First-principles data

scandium tantalum niobium carbide (Sc₃Ta₂NbC₆) [C2/m], (010) facet, 4.8 Å thick film by r2SCAN → mean nearest-neighbour distance 2.164 angstrom, distance between the top and bottom atomic planes of the slab 3.180 angstrom, shortest interatomic distance d_min 2.110 angstrom
Hg₃ZnS₂Se₂ [Pmm2], neutral Se-site vacancy (VSe), 32-atom supercell by r2SCAN → theoretical max. energy gap near EF 0.896 eV, theoretical energy gap between occupied and unoccupied states 0.896 eV
barium iridium arsenide (BaIrAs₂) [Cmcm], (001) facet, 6.8 Å thick film by PBEsol → average DOS within approximately ±0.2 eV of the Fermi level 0.818 states/eV per atom
francium yttrium fluoride (FrY₂F₇) [Cmmm], substitutional S impurity at the F site (SF) (site 2 of 3), 1 out of 21 by PBEsol → total magnetic moment per cell 1 μ_B, largest local magnetic moment (spin contribution) 0.730 μ_B
lanthanum palladium phosphide (La₂Pd₅P₂) [P4/mmm], neutral C interstitial (Cᵢ), 36-atom supercell by PBEsol → average DOS within approximately ±0.4 eV of the Fermi level 0.351 states/eV per atom
HfZrTiN3 [P2/m] by LDA → average DOS within approximately ±0.4 eV of the Fermi level 0.345 states/eV per atom
Hf2PtS6 [P-3m1], P substituting for S (site 3 of 3), 1 in 24 by r2SCAN+D3(BJ) → cell parameter a 3.598 angstrom, cell length c 16.68 angstrom, mean dopant–neighbour distance over the 3 closest atoms 2.540 angstrom, relative change in volume per atom -1.625 %
lanthanum yttrium oxide (LaYO₃) [P6̄m2], substitutional As impurity at the O site (AsO), 1 out of 18 by PBEsol → total magnetic moment per cell 1 μ_B, largest local magnetic moment (spin contribution) 0.477 μ_B
CoAgCu₄ intermetallic [P4mm] by PBEsol → heat of formation 0.13 eV atom⁻¹
SrCaTe4 [P4/nbm], (100) surface, 3.4 Å film by PBEsol → theoretical Eg^dir 0.875 eV
SC16 GaAs [Pa3̄], substitutional Cl impurity at the As site (ClAs), 1 out of 16 by r2SCAN → ΔE_sub 0.39 eV
Hf3Ge2 [P4/mbm], (101) surface, 6.5 Å film by optB88-vdW → theoretical bandgap energy 0.00 eV; vs measured: bulk Hf3Ge2 (P4/mbm): band gap = 0 eV (metallic, no gap)
iron aluminum boride (FeAl₂B₂) [P4/mbm], substitutional Cd impurity at the Al site (CdAl), 1 out of 16 by r2SCAN → average DOS within approximately ±0.4 eV of the Fermi level 0.317 states/eV per atom, spin polarisation in the vicinity of the Fermi level 6.23 %, total magnetic moment per cell 1.697 μ_B, largest local magnetic moment (spin contribution) 0.525 μ_B
palladium bismuth selenide (PdBiSe) [P2₁3] by LDA → average DOS within approximately ±0.4 eV of the Fermi level 0.421 states/eV per atom
titanium tungsten boride (TiWB₂) [Amm2], (110) facet, 4.4 Å thick film by r2SCAN → WF 4.48 eV
stannite-type Cu₂ZnGeS₄, B atom occupying a Cu lattice site, 1 in 8 by PBEsol → ΔE_sub 2.58 eV